DFT results

B3PW91 gives Al3InPSb3 (R3m) a calculated minimum direct band gap of 1.338 eV.
HSE06 predicts that paraelectric barium aluminate (-0.75% [1-100] uniaxial strain) has an a-axis lattice constant of 5.183 angstrom, a c-axis length of 8.894 angstrom, a crystal density of 4.077 g/cm^3, an average nearest-neighbor distance of 1.907 angstrom, a shortest Ba–neighbor distance in the first coordination shell of 2.880 angstrom and a largest Ba–ligand distance in the first coordination shell of 3.007 angstrom. Measurements on unstrained BaAl2O4 (P63) find a density of 3.99 g/cm³. Measurements on unstrained BaAl2O4 (hexagonal P6_322, P6322) find a = 5.221, c = 8.79 Å.
PBEsol gives CdHgTe4Zn2 (Cm) (under uniaxial strain of +2% in the [100] direction, other dimensions fixed) an energy difference ΔE with respect to the unstrained lattice of 2.960 meV per atom and a uniaxial tensile stress (negative in compression) of 1.515 GPa.
MACE-MPA-0 (machine-learned potential) gives 1T-palladium diselenide (+1% [0001] uniaxial strain) (remark: without LO-TO splitting) a maximum zone-center phonon frequency (no LO-TO splitting) of 192 cm^-1. Experimentally, unstrained PdSe2 (orthorhombic puckered pentagonal layered, Pbca) has a highest zone-centre phonon of 271.5 cm⁻¹ (300 K, Raman).
PBEsol+D3(BJ) predicts that strontium carbide-I (under biaxial strain of -4.5% in the (001) plane) has an energy difference ΔE with respect to the unstrained lattice of 35.27 meV per atom and a mean in-plane stress σ∥ (positive = tensile) of -7.742 GPa.
MS0 predicts that Ge4IrRu (P4/mmm) has a cell volume per atom of 17 Å³ per atom.
r2SCAN gives lanthanum hafnate (C2/m) an electron effective mass m* of 0.53 m₀.
r²SCAN+rVV10 predicts that CoIr2V3 (C2/m) has a density of electronic states g(E) within roughly 0.4 eV on either side of the Fermi level of 1.062 states/eV per atom.